Calculated properties

PBE+D4 gives anti-K2NiF4-type Ca4Sb2O (-2% biaxial strain in the (001) plane) (remark: without LO-TO splitting) a highest optical phonon frequency at Γ of 384 cm⁻¹. DFT-PBE predicts that rhombohedral lithium iron niobium oxide (Li3Fe3NbO8) (space group R-3m, #166) (-1.5% uniaxial strain along [0001]) has a max. atomic spin moment ms of 3.866 μB, a strain energy per atom of 1.129 meV per atom and a uniaxial stress (tension positive) of -1.936 GPa. DFT-r2SCAN predicts that 6H-GeC (space group P6_3mc, #186) (started as P63mc (form 1)) has an average volume per atom of 11.9 A^3/atom. DFT-PBEsol predicts that trigonal palladium cobalt silicide (PdCo2Si6) (space group P-3m1, #164) has an average volume per atom of 13.5 A^3/atom. MACE-MPA-0 (machine-learned potential) gives tetragonal Rb2Ca2AsSb (space group P4mm, #99) (+1.5% biaxial strain in the (001) plane) an average volume per atom of 38.0 A^3/atom. DFT-PBEsol gives tetragonal Li2CdSiTe4 (space group I-4, #82) (+6.75% shear strain between [100] and [001]) (remark: doubtful) a conduction-band effective mass of 0.60 m_e. DFT-PBEsol predicts that monoclinic InGaO3 (space group C2/m) (+4.5% biaxial strain in the (010) plane) has a conduction-band effective mass of 0.18 m_e. PET-OMAD-S (machine-learned potential) predicts that Mg3Cd3S5Se (space group P3m1) has an average volume per atom of 19.0 A^3/atom. PW91 gives B2 TiZn (started as Pmma) a N(E) within ~0.4 eV of EF of 0.762 states/eV per atom and an energy relative to the CsCl-type phase of -0.38 meV per atom. PET-OMat-S (machine-learned potential) predicts that tetragonal sodium tin antimonide (NaSnSb) (space group P4/nmm, #129) has a ΔEf of -0.13 eV atom⁻¹. PBE+D3(BJ) predicts that orthorhombic GeSiO4 (space group Cmmm, #65) (+2% biaxial strain in the (001) plane) has a lowest optical-branch frequency at the BZ center (negative for an imaginary mode) of 170.7 cm⁻¹. DFT-PBE predicts that Zn6SSe3Te2 (space group P3m1) (at 1.5 GPa) has a hole effective mass (harmonic mean over directions) of 0.227 m_e. DFT-PBE gives orthorhombic Ga3PAs2 (space group Imm2, #44) (-1.5% uniaxial strain along [001]) (remark: without LO-TO splitting) a highest optical phonon frequency at Γ of 343 cm⁻¹. DFT-PBEsol predicts that orthorhombic zirconium hafnium selenide (Zr4HfSe10) (space group Immm, #71) has an average volume per atom of 22.9 A^3/atom. DFT-PBE predicts that orthorhombic tantalum niobium sulfide (TaNbS5) (space group Pmn2_1, #31) (remark: doubtful) has a conduction-band effective mass of 0.93 m_e. DFT-PBEsol predicts that 4H-Ge (space group P63/mmc) (-2% biaxial strain in the (0001) plane) has an average volume per atom of 22.2 A^3/atom. Measurements on unstrained Ge (Fd-3m) find a volume of 22.64 Å³/atom (298 K, diffraction). DFT-PBEsol predicts that cubic Li2Sn intermetallic (space group Fm-3m, #225) has a lowest optical-branch frequency at the BZ center (negative for an imaginary mode) of 282.4 cm⁻¹. DFT-PBEsol predicts that cubic SrTiO3 (space group Pm-3m, #221) (at 4 GPa) (remark: doubtful) has a lowest optical-branch frequency at the BZ center (negative for an imaginary mode) of 65.82 cm⁻¹. DFT-PBE predicts that h-ScN (space group P63/mmc) (started as wurtzite) has a stiffness matrix element C33 of 345.1 GPa, a stiffness matrix element C44 of 130.2 GPa, an energy difference ΔE with respect to the P63/mmc phase of 0.23 meV per atom, a VRH Poisson's ratio of 0.310, an aggregate compressional wave velocity VP of 8.395 km/s and a transverse acoustic velocity vT in polycrystalline form of 4.401 km/s. DFT-HSE06 predicts that SrCaTiZrO6 (space group F-43m) has a calculated Eg of 4.00 eV. DFT (LDA) predicts that monoclinic vanadium chloride (VCl2) (space group C2/m, #12) has a Hill shear modulus of 19.01 GPa, a Young's modulus (Voigt–Reuss–Hill average) of 48.32 GPa, a max. atomic spin moment ms of 2.740 μB and a VRH Poisson's ratio of 0.271. PET-OMat-S+D3(BJ) (machine-learned potential) gives In8P3As5 (space group Pm) (remark: without LO-TO splitting) a highest optical phonon frequency at Γ of 314 cm⁻¹. DFT-PBE gives cubic potassium tungsten silver bromide (K2WAgBr6) (space group Fm-3m, #225) (at 2 GPa) a N(E) within ~0.2 eV of EF of 1.117 states/eV per atom. DFT-PBE gives tetragonal SrAl4 intermetallic (space group I4/mmm, #139) (+1.5% uniaxial strain along [001]) an a-axis lattice constant of 4.438 Å, a lattice parameter c of 11.43 Å, a calculated density of 2.885 g/cc, an average nearest-neighbour interatomic distance of 2.819 Å, a distance from aluminum to the closest atom in its first coordination shell of 2.648 Å and a distance from Al to its farthest first-shell neighbor of 2.697 Å. Experimentally, unstrained SrAl4 (BaAl4 type, I4/mmm) has a = 4.459 Å. Experimentally, unstrained SrAl4 (I4/mmm) has a density of 2.948 g/cm³ (X-ray density). DFT-PBE predicts that orthorhombic cesium gold copper bromide (CsAuCuBr3) (space group Ama2, #40) (on the lattice of CsAuCuI3) has an average nearest-neighbour interatomic distance of 2.659 Å and a Br-site bond distance averaged over the first neighbor shell of 2.790 Å. DFT-PBEsol gives orthorhombic iridium nickel germanide (Ir4Ni2Ge3) (space group Amm2, #38) a ΔEf of -0.12 eV atom⁻¹. r2SCAN+rVV10 gives monoclinic Ni3Al4 intermetallic (space group C2/m, #12) a N(E) within ~0.2 eV of EF of 0.486 states/eV per atom. PET-OMat-S (machine-learned potential) gives orthorhombic PtNiGeSi (space group Pmn2_1, #31) (-3% uniaxial strain along [010]) a strain energy per atom of 3.235 meV per atom and a uniaxial stress (tension positive) of -2.286 GPa. HSE06@PBE gives a 2D slab of Sb2Se2Te (-1.6% biaxial strain in its plane) (remark: doubtful) a VBM depth below vacuum of 5.23 eV. optB88-vdW gives orthorhombic iridium germanide (IrGe) (space group Pnma, #62) (+0.5% biaxial strain in the (001) plane) a N(E) within ~0.2 eV of EF of 0.582 states/eV per atom, a strain energy per atom of 0.753 meV per atom and a mean in-plane stress σ∥ (positive = tensile) of 1.377 GPa. PET-OMat-S (machine-learned potential) predicts that cubic SrCo2 intermetallic (space group Fd-3m, #227) (on the lattice of SrRh2) has a lowest optical-branch frequency at the BZ center (negative for an imaginary mode) of -99.06 cm⁻¹. DFT-PBEsol gives tetragonal sodium lanthanum hafnium oxide (NaLaHf2O6) (space group P4/mmm, #123) a lowest optical-branch frequency at the BZ center (negative for an imaginary mode) of -70.32 cm⁻¹.